DFT results

- AlCr3RhO12 in R-3, rhombohedral: r²SCAN+U computed Kane parameter E_p for the transition across the lowest direct bandgap 0.02 eV, computed absorption onset relative to the band gap 0.06 eV, optical birefringence at 589 nm 0.186, 589 nm refractive index 3.21
- VMo in Fd-3m, cubic: r2SCAN volumetric mass density 8.48 g/cm3, energy relative to the most stable decomposition products 22 meV per atom, atomization energy per atom 5.26 eV atom⁻¹, electronic DOS g(E_F) 0.78 per eV per atom
- Hf(CN2)2 in Pnnm: r²SCAN+rVV10 bulk modulus B 19 GPa
- 1T-SiTe2 in P-3m1, trigonal: r²SCAN, from the optical spectrum plasma frequency of the conduction electrons 3.63 eV
- Co7O8 in P1, triclinic: r²SCAN+U cell volume per atom 12.5 Å3/atom
- zinc-blende RuC: HSE06 computed E_gap 1.27 eV
- NO2F in C2/c: BSE on r²SCAN F K-edge XLD 12.18 Mb, energy of the first F K-edge peak below the conduction band minimum (BSE) 6.2 eV
- ZnBeSeS in R3m, rhombohedral, (01-18) surface: r²SCAN+rVV10 γ_surf 0.71 J m⁻²
- NaScTi2O6 in R-3, rhombohedral: r2SCAN E_f -3.23 eV atom⁻¹
- Li5BaYHgSb4 in P3m1, trigonal, (01-12) surface: r2SCAN γ_surf 0.48 J m⁻²
- Hg(IO3)2 in P2_1/c, monoclinic: r²SCAN+rVV10 cell volume per atom 15.2 Å3/atom; vs measured: Hg(IO3)2 (P21): volume = 15.78 Å³/atom (diffraction)
- YCCl in C2/m, monoclinic: r2SCAN volumetric mass density 3.68 g/cm3, energy relative to the most stable decomposition products 20 meV per atom, atomization energy per atom 5.84 eV atom⁻¹, electronic DOS g(E_F) 0.24 per eV per atom
- SnBiSb2 in R3m, rhombohedral: r2SCAN magnetic moment per atom 0.00 Bohr magnetons per atom
- KHgZnF6 in F-43m, cubic: r2SCAN spin polarization of the current (negative for minority spin) -17 %, lowest intraband plasma frequency over all polarization directions 2.80 eV, plasma frequency maximized over polarization directions 2.80 eV, product of bulk resistivity and electron mean free path 26.0 10⁻¹⁶ Ω m², (ρλ)_min (best transport axis) 26.0 10⁻¹⁶ Ω m², ρλ along the worst axis 26.0 10⁻¹⁶ Ω m²
- GaGe2 in I4_1/amd, tetragonal: r2SCAN spin polarization of the current (negative for minority spin) 0.00 %, lowest intraband plasma frequency over all polarization directions 3.57 eV, plasma frequency maximized over polarization directions 5.09 eV, product of bulk resistivity and electron mean free path 19.1 10⁻¹⁶ Ω m², (ρλ)_min (best transport axis) 15.6 10⁻¹⁶ Ω m², ρλ along the worst axis 35.4 10⁻¹⁶ Ω m²
- CsSnBi in Cmc21: r2SCAN phononic thermal conductivity κ_ph parallel to the crystallographic a axis at 300 K from the BTE at the r2SCAN level 1.19 W/(m K), κ_lat,b (300 K, BTE, r2SCAN) 0.51 W/(m K), lattice thermal conductivity along [001] at 300 K obtained by solving the BTE with r2SCAN force constants 1.16 W/(m K), phonon mean free path at 50% cumulative lattice thermal conductivity at 300 K (BTE, r2SCAN) 10.6 nm, direction-averaged phonon thermal conductivity of the isotopically pure crystal at 300 K from the Boltzmann transport equation with r2SCAN 0.97 W/(m K), four-phonon scattering rate of heat-carrying phonons normalized to their total rate at 300 K (Boltzmann equation, r2SCAN functional) 21.1 %
- LaY3Rh3PtSbTe3 in P6_3mc, hexagonal: r²SCAN+rVV10 shear modulus G 42 GPa, modulus of elasticity 110 GPa
- ZnAl3GeN5 in P1, triclinic: r2SCAN E_f -1.11 eV atom⁻¹
- Hf2TaPt6 in P4/mmm, tetragonal: r2SCAN bulk modulus B 245 GPa
- SrThN2 in R-3m, rhombohedral, temperature: 600, bands: hse06, carriers: holes, doping: 19: strained cells' levels (r²SCAN, without spin-orbit coupling) hole deformation potential Ξ_h 1.9 eV
- Zn12GaAl3Sb8Te10 in P1, triclinic: r2SCAN E_f -0.38 eV atom⁻¹
- Ag3CuO2 in R-3m, rhombohedral: r²SCAN+U cell volume per atom 16.6 Å3/atom
- Mo3Al2Ge4 in C2: r2SCAN cell volume per atom 14.9 Å3/atom
- Rb3LaMo2O8 in P21: r²SCAN+U E_f -2.35 eV atom⁻¹
- Ca5Ga6O14 in Cmc2_1, orthorhombic, (111) surface: r2SCAN γ_surf 1.10 J m⁻²
- Ra2BaCoO4(O2) in P-1, triclinic: r²SCAN+U cell volume per atom 18.3 Å3/atom
- RaSiI in I-4, tetragonal: r2SCAN shear modulus G 6 GPa, modulus of elasticity 16 GPa
- NaCaWReO8 in I-4: r2SCAN bulk modulus B 58 GPa
- Mg2Si2As3P in C2, monoclinic: r2SCAN bulk modulus B 69 GPa
- RbMg3AuTe4 in R-3m, rhombohedral: HSEsol high-frequency dielectric constant ε_∞ 5.04, min ω_opt(Γ) 28 cm^-1, maximum zone-center phonon frequency with LO-TO splitting 286 cm^-1
- Rb3Ba4AgHf2Zr2Nb4O24 in Cmm2, orthorhombic: r2SCAN energy relative to the most stable decomposition products 19 meV per atom
- PbPt2O6 in Pbcn, orthorhombic, temperature: 300, grain: 50: Boltzmann equation in PET-MAD, on a structure that the potential relaxed and DFT didn't κ_l,avg (grain size 50 nm, 300 K, MLIP-BTE) 4.30 W/(m K)